First-principles data

Crystal  Space group  Case  Functional  Remark  Result  experiment
orthorhombic In₃Ga₂P₃As₂  Imm2  (010) in-plane biaxial strain of -0.75%  DFT-LDA  -  a 4.016 Å; cell parameter along the b axis 4.068 Å; c-axis lattice parameter 28.57 Å; volumetric mass density 5.170 g/cm³; ⟨d_NN⟩ 2.442 Å; shortest As–X distance (X in the first shell) 2.426 Å  -
hexagonal TiWN₂  P6̄m2  P6̄m2 ordered phase, 8% dissimilar pairs  r²SCAN  -  a 2.878 Å; c-axis lattice parameter 16.72 Å; volumetric mass density 10.79 g/cm³; ⟨d_NN⟩ 2.145 Å  -
hexagonal La2O3  P-3m1  -  GGA-PBE  -  a 3.938 Å; c-axis lattice parameter 6.182 Å; volumetric mass density 6.517 g/cm³; ⟨d_NN⟩ 2.443 Å  a = 3.938, c = 6.142 Å (hexagonal), density 6.51 g/cm³ (theoretical full density)
trigonal TaW₂MoN₄  P3̄m1  (0001) in-plane biaxial strain of -1.6%  r²SCAN  -  a 2.813 Å; c-axis lattice parameter 11.69 Å; volumetric mass density 14.52 g/cm³; ⟨d_NN⟩ 2.178 Å; shortest N–X distance (X in the first shell) 2.164 Å; distance from N to its farthest first-shell neighbor 2.204 Å  -
TaSnS₄  -  two-dimensional crystal  GGA-PBE  -  a 3.565 Å; cell parameter along the b axis 6.516 Å; ⟨d_NN⟩ 2.500 Å; thickness d from the bottommost to the topmost atom 2.881 Å; shortest Sn–X distance (X in the first shell) 2.616 Å; distance from Sn to its farthest first-shell neighbor 2.662 Å  -
hexagonal LaPrZn₆Si₄  P6/mmm  -  GGA-PBEsol  -  a 5.460 Å; c-axis lattice parameter 8.026 Å; volumetric mass density 6.287 g/cm³; ⟨d_NN⟩ 2.648 Å; shortest Zn–X distance (X in the first shell) 2.543 Å; distance from Zn to its farthest first-shell neighbor 2.730 Å  -
Li2AuSn  F-43m  +1.2% biaxial strain in the (111) plane  r²SCAN  -  a 6.518 Å; volumetric mass density 7.908 g/cm³; ⟨d_NN⟩ 2.785 Å; shortest Au–X distance (X in the first shell) 2.781 Å; distance from Au to its farthest first-shell neighbor 2.836 Å; lattice strain Δd/d_0 of the (111) planes -0.449 %  unstrained Li2AuSn (F-43m): a = 6.438 Å (diffraction)
PbSnCTe  R3m  +3% uniaxial strain along [11-20]  rev-vdW-DF2  -  a 3.488 Å; c-axis lattice parameter 28.09 Å; volumetric mass density 7.645 g/cm³; ⟨d_NN⟩ 2.396 Å; shortest Pb–X distance (X in the first shell) 2.409 Å; distance from Pb to its farthest first-shell neighbor 2.409 Å  -
trigonal HgZnSSe  P3m1  -  GGA-PBEsol  -  a 4.049 Å; c-axis lattice parameter 20.22 Å; volumetric mass density 6.543 g/cm³; ⟨d_NN⟩ 2.458 Å; shortest Se–X distance (X in the first shell) 2.443 Å; distance from Se to its farthest first-shell neighbor 2.628 Å  -
orthorhombic BaZrNi₈Sn₂  Cmmm  -2.25% strain applied along the [100] axis  GGA-PBE  -  a 4.995 Å; cell parameter along the b axis 9.021 Å; c-axis lattice parameter 8.383 Å; volumetric mass density 8.226 g/cm³; ⟨d_NN⟩ 2.551 Å; shortest Zr–X distance (X in the first shell) 2.777 Å  -
Sn3Ge3N8  C2  +1% uniaxial strain along [100]  r²SCAN  -  a 10.12 Å; cell parameter along the b axis 7.144 Å; c-axis lattice parameter 7.039 Å; volumetric mass density 6.210 g/cm³; ⟨d_NN⟩ 1.889 Å; shortest Sn–X distance (X in the first shell) 2.016 Å  -
ZrMoN2  R-3m  -  GGA-PBE  -  a 3.198 Å; c-axis lattice parameter 15.04 Å; volumetric mass density 8.049 g/cm³; ⟨d_NN⟩ 2.228 Å; shortest N–X distance (X in the first shell) 2.225 Å; distance from N to its farthest first-shell neighbor 2.238 Å  -
orthorhombic RbLiMnF₆  Imma  -  PBE+U  -  a 7.030 Å; cell parameter along the b axis 7.452 Å; c-axis lattice parameter 10.46 Å  -
Ba2CaTeO6  Fm-3m  at 3 GPa  GGA-PBEsol  -  a 8.329 Å; volumetric mass density 6.189 g/cm³; ⟨d_NN⟩ 2.164 Å; shortest Ca–X distance (X in the first shell) 2.234 Å; distance from Ca to its farthest first-shell neighbor 2.234 Å; relative volume change -2.402 %  Ba2CaTeO6 (cubic double perovskite (elpasolite type), Fm-3m) at ambient pressure: a = 8.354 Å (single crystal, 293 K, single-crystal X-ray diffraction); Ba2CaTeO6 (perovskite-type, Fm-3m) at ambient pressure: density 6.04 g/cm³ (X-ray density)
orthorhombic TiNiSi  Pnma  -1.5% uniaxial strain along [010]  GGA-PBE  -  a 6.191 Å; cell parameter along the b axis 3.609 Å; c-axis lattice parameter 7.062 Å; volumetric mass density 5.669 g/cm³; ⟨d_NN⟩ 2.391 Å; shortest Si–X distance (X in the first shell) 2.298 Å  TiNiSi (Pnma): a = 6.148, b = 3.67, c = 7.017 Å (diffraction, on the paper's own axes)
trigonal WVSeTe₃  P3m1  (0001) in-plane biaxial strain of -1.2%  rev-vdW-DF2  -  a 3.445 Å; c-axis lattice parameter 13.77 Å; volumetric mass density 8.177 g/cm³; ⟨d_NN⟩ 2.648 Å; shortest Se–X distance (X in the first shell) 2.564 Å; distance from Se to its farthest first-shell neighbor 2.564 Å  -
monoclinic NaSb  P2₁/c  -3% strain applied along the [100] axis  GGA-PBE  -  a 6.593 Å; cell parameter along the b axis 6.457 Å; c-axis lattice parameter 12.50 Å; volumetric mass density 3.998 g/cm³; ⟨d_NN⟩ 3.064 Å; shortest Sb–X distance (X in the first shell) 2.894 Å  NaSb (P21/c): a = 6.8, b = 6.34, c = 12.48 Å (experimental cell quoted from Crystal Structures 1, on the paper's own axes); unstrained NaSb (monoclinic, P21/c): density 4.03 g/cm³ (calculated from crystal structure)
Na4Mn7CoO16  P2/m  -  PBE+U  -  a 6.061 Å; cell parameter along the b axis 5.962 Å; c-axis lattice parameter 8.995 Å; conventional-cell β 91.50 degrees  -
BaFe2Cr2O8  R-3  -  PBE+U  -  a 5.114 Å; c-axis lattice parameter 23.12 Å  -
hexagonal VMo₂CrN₄  P6̄m2  -  GGA-PBEsol  -  a 2.753 Å; c-axis lattice parameter 10.90 Å; volumetric mass density 8.142 g/cm³; ⟨d_NN⟩ 2.060 Å; shortest Cr–X distance (X in the first shell) 2.016 Å; distance from Cr to its farthest first-shell neighbor 2.016 Å  -
t-Se  -  -  PBE+D3(BJ)  -  a 4.062 Å; c-axis lattice parameter 5.134 Å; volumetric mass density 5.364 g/cm³; ⟨d_NN⟩ 2.444 Å; shortest Se–X distance (X in the first shell) 2.444 Å; distance from Se to its farthest first-shell neighbor 2.444 Å  a = 4.366, c = 4.959 Å (grey hexagonal), density 4.8 g/cm³ (hexagonal, 300 K)
monoclinic Ti₃Cr₂N₅  C2/m  -  GGA-PBEsol  -  a 9.240 Å; cell parameter along the b axis 4.169 Å; c-axis lattice parameter 6.534 Å; volumetric mass density 5.891 g/cm³; ⟨d_NN⟩ 2.048 Å; conventional-cell β 134.6 degrees  -
Mn2FeCo  Pmm2  -1% uniaxial strain along [001]  GGA-PBE  doubtful  a 2.477 Å; cell parameter along the b axis 3.930 Å; c-axis lattice parameter 4.260 Å; volumetric mass density 8.997 g/cm³; ⟨d_NN⟩ 2.420 Å; shortest Mn–X distance (X in the first shell) 2.418 Å  -
La2Mn13Fe4B2  C2/m  -  GGA-PBE  -  a 9.708 Å; cell parameter along the b axis 8.881 Å; c-axis lattice parameter 6.521 Å; conventional-cell β 98.80 degrees  -
cubic BaSrHfTiO₆  F4̄3m  -  GGA-PBE  -  a 8.155 Å; volumetric mass density 6.703 g/cm³; ⟨d_NN⟩ 2.179 Å  -
cubic WO₃  Pm3̄m  +3% strain applied along the [111] axis  GGA-PBE  -  a 3.834 Å; volumetric mass density 6.837 g/cm³; ⟨d_NN⟩ 1.917 Å; shortest O–X distance (X in the first shell) 1.917 Å; distance from O to its farthest first-shell neighbor 1.917 Å; average transverse strain -1.074 %  unstrained WO3 (P21/c): density 7.16 g/cm³ (crystalline, approximate); unstrained WO3 (Pm-3m): a = 3.772 Å (powder)
orthorhombic EuZnSiSe₄  Ama2  -  DFT-LDA  -  a 10.43 Å; cell parameter along the b axis 6.104 Å; c-axis lattice parameter 10.38 Å; volumetric mass density 5.645 g/cm³; ⟨d_NN⟩ 2.420 Å; shortest Si–X distance (X in the first shell) 2.290 Å  -
LaPt3B  P6/mmm  -0.8% biaxial strain in the (0001) plane  r²SCAN  -  a 5.408 Å; c-axis lattice parameter 6.915 Å; volumetric mass density 13.94 g/cm³; ⟨d_NN⟩ 2.423 Å; shortest Pt–X distance (X in the first shell) 2.228 Å; distance from Pt to its farthest first-shell neighbor 2.228 Å  -
trigonal W₂TiReS₈  P3m1  -  PBE+D3(BJ)  -  a 3.197 Å; c-axis lattice parameter 23.70 Å; volumetric mass density 6.795 g/cm³; ⟨d_NN⟩ 2.403 Å; shortest Ti–X distance (X in the first shell) 2.389 Å; distance from Ti to its farthest first-shell neighbor 2.408 Å  -
rhombohedral GeSb₂Te₄  R3̄m  +2% strain applied along the [11̄00] axis  GGA-PBEsol  -  a 4.301 Å; c-axis lattice parameter 38.56 Å; volumetric mass density 6.766 g/cm³; ⟨d_NN⟩ 2.968 Å; shortest Te–X distance (X in the first shell) 2.935 Å; distance from Te to its farthest first-shell neighbor 3.251 Å  unstrained GeSb2Te4 (stable, layered, R-3m): density 6.467 g/cm³ (calculated from lattice parameters); unstrained GeSb2Te4 (trigonal, R-3m): a = 4.25, c = 41 Å
monoclinic Be₂MgZn₂O₅  Cm  (001) in-plane biaxial strain of +3%  GGA-PBEsol  -  a 16.55 Å; cell parameter along the b axis 3.074 Å; c-axis lattice parameter 3.946 Å; volumetric mass density 4.324 g/cm³; ⟨d_NN⟩ 1.774 Å; shortest Zn–X distance (X in the first shell) 1.964 Å  -
orthorhombic BaSrZr₂O₆  Pmm2  -1% strain applied along the [100] axis  GGA-PBEsol  -  a 4.114 Å; cell parameter along the b axis 8.320 Å; c-axis lattice parameter 4.185 Å; volumetric mass density 5.835 g/cm³; ⟨d_NN⟩ 2.204 Å; shortest Sr–X distance (X in the first shell) 2.713 Å  -